{"compound": "Y2SiWO8", "space_group": "I-4, #82", "method": "DFT (PBEsol)", "volume [Å³ per atom]": 11}
{"compound": "TaMo2N3", "space_group": "P-3m1, #164", "system": "+0.75% isotropic strain within the (10-10) plane", "method": "PET-OMat-S (machine-learned potential)", "volume [Å³ per atom]": 10}
{"compound": "SiGeO4", "space_group": "Cmmm, #65", "method": "DFT (PBE)", "volume [Å³ per atom]": 9}
{"compound": "BaTiSe3 (barium titanium selenide)", "space_group": "Amm2, #38", "method": "SevenNet-l3i5 (machine-learned potential)", "volume [Å³ per atom]": 27}
{"compound": "orthorhombic potassium metaniobate", "system": "ε_[100] = -1%, uniaxial", "method": "DFT (LDA)", "volume [Å³ per atom]": 12, "measured": "unstrained KNbO3 (Amm2): volume 12.94 Å³/atom (diffraction)"}
{"compound": "ZrTiO4 (zirconium titanate)", "space_group": "Pmmm, #47", "system": "ε_[001] = -1%, uniaxial", "method": "rigid-ion Morse (force field)", "volume [Å³ per atom]": 12}
{"compound": "Sr2ZrTiO6", "space_group": "P4/mcc, #124", "method": "DFT (PBE)", "volume [Å³ per atom]": 13}
{"compound": "HfVO4", "space_group": "I-4m2, #119", "system": "-2% isotropic strain within the (001) plane", "method": "PET-OMat-S (machine-learned potential)", "volume [Å³ per atom]": 13}